First-principles data

β-InGaO3 / DFT-LDA / volume: 12 A^3/atom [expt.: InGaO3 (P63/mmc): volume = 11.42 Å³/atom (diffraction)]
Co4Mn3WP4 in Pm / MACE-MPA-0 (machine-learned potential) / volume: 11 A^3/atom
In6AlGaTe8 in Amm2 / DFT (PBE) / volume: 33 A^3/atom
LaY3Al8 in P-4m2 / PET-OMAD-S (machine-learned potential) / volume: 20 A^3/atom
YPtGa in P-62m / SevenNet-l3i5 (machine-learned potential) / volume: 20 A^3/atom
Si7C in P-43m / DFT (PBEsol) / volume: 17 A^3/atom
Hf2SnGeO8 in I-4m2 / DFT (PBEsol) / volume: 12 A^3/atom
Al2GaF9 in P-3m1 / DFT (PBEsol) / volume: 12 A^3/atom
Au2S3 in Fdd2 / MACE-MPA-0 (machine-learned potential) / volume: 22 A^3/atom
HfZr2WO8 in P-4m2 / DFT (PBE) / volume: 11 A^3/atom
CdHgZn2SeS3 in Pm / Stillinger-Weber (force field) / volume: 23 A^3/atom
SrIrO3 in Cmcm / DFT (PBE) / volume: 13 A^3/atom
InAlN2 in P3m1 / DFT (PBEsol) / volume: 13 A^3/atom
SnPbGe2 in R3m / DFT (PBE) / volume: 32 A^3/atom
antiperovskite potassium auride oxide / DFT (PBEsol) / volume: 28 A^3/atom [expt.: volume = 28.78 Å³/atom (diffraction)]
NiPt in R-3m / MEAM (force field) / volume: 13 A^3/atom
AlInGa2Sb2As2 in Pm / r2SCAN meta-GGA / volume: 27 A^3/atom
NbWS4 in Cm / rev-vdW-DF2 / volume: 18 A^3/atom
Pb3Sn2Se2S3 in C2/m / PET-OMat-S (machine-learned potential) / volume: 27 A^3/atom
karrooite (MgTi2O5) in Cmcm / SevenNet-l3i5 (machine-learned potential) / volume: 12 A^3/atom [expt.: volume = 11.37 Å³/atom (diffraction)]
sodium metaantimonite (NaSbO2) in C2/c / MACE-MPA-0+D3(BJ) (machine-learned potential) / volume: 15 A^3/atom
Bi4Se3SI4 in Pm / DFT (PBEsol) / volume: 31 A^3/atom
AlGa2P3O12 in C2 / DFT (PBE) / volume: 14 A^3/atom
KFe2As2 in I4/mmm / PET-OMat-S (machine-learned potential) / volume: 20 A^3/atom